Simulation summary

rVV10 run on L12 Pt3Sn in Pm-3m finished: mean density of states in a window of roughly ±0.2 eV centred on E_F = 0.333 states/eV per atom, avg. Fermi velocity v_F = 2.806 10⁵ m/s
TM run on CaMnF6 in R-3, under uniaxial strain of -1.5% in the [0001] direction finished: highest spin moment of any atom = 2.669 μ_B
DFT (r2SCAN) run on GaAl2N2P in Cm, +2.4% biaxial strain parallel to (100) finished: volume per atom = 13.9 Å3/atom
HSE06+D3 run on RhScBr6 in C2 (remark: without LO-TO splitting) finished: highest Γ-point phonon frequency = 279 cm⁻¹
GW (G0W0 from HSE06) run on AuBiS2 in R-3m finished: theoretical band gap = 1.39 eV
DFT-PBEsol run on ScCuS2 in P-421m finished: frequency of the lowest Γ-point optical mode (negative values denote imaginary frequencies) = 89.23 cm⁻¹
MACE-MPA-0 (machine-learned potential) run on RbKH2I4 in I222 finished: ΔE_f = -0.89 eV/atom
DFT-PBEsol run on In2Ga2AsSbP2 in Pm finished: Hill shear modulus = 32.26 GPa, VRH-averaged elastic modulus E = 82.46 GPa, highest Γ-point phonon frequency of the simulation cell = 353.2 cm⁻¹, mixing energy relative to In2Ga2AsSb3 and In2Ga2AsP3 in the Pm structure = 8.328 meV per atom, Poisson's ratio ν_H in the Hill approximation = 0.278, Vickers hardness predicted by an empirical model = 4.872 GPa
DFT-PBEsol run on TaVGe in I4/mmm finished: directionally averaged resistivity–mean free path product = 14.01 10⁻¹⁶ Ω m², product of resistivity and electron mean free path in the ab plane = 14.47 10⁻¹⁶ Ω m², (ρλ)_c = 13.18 10⁻¹⁶ Ω m², energy difference ΔE with respect to the P4/nmm phase = 12.70 meV per atom, Poisson's ratio ν_H in the Hill approximation = 0.339
BLYP run on lithium peroxide in P42/mnm finished: volume per atom = 10.6 Å3/atom; vs measured: LiO (P63/mmc): volume 8.37 Å³/atom (diffraction)
LAK run on Ti2Zr4N3 in Cm (remark: doubtful: it includes the strain energy of another functional's geometry) finished: ΔE_f = -1.21 eV/atom
DFT (r2SCAN) run on Zn2Si in R-3m finished: mean density of states in a window of roughly ±0.2 eV centred on E_F = 0.293 states/eV per atom, direction-averaged ω_p = 7.802 eV, Drude ħω_p (ab-plane component) = 8.765 eV, Drude plasma energy ħω_p along the c axis = 5.381 eV, directionally averaged resistivity–mean free path product = 9.967 10⁻¹⁶ Ω m², product of resistivity and electron mean free path in the ab plane = 8.184 10⁻¹⁶ Ω m²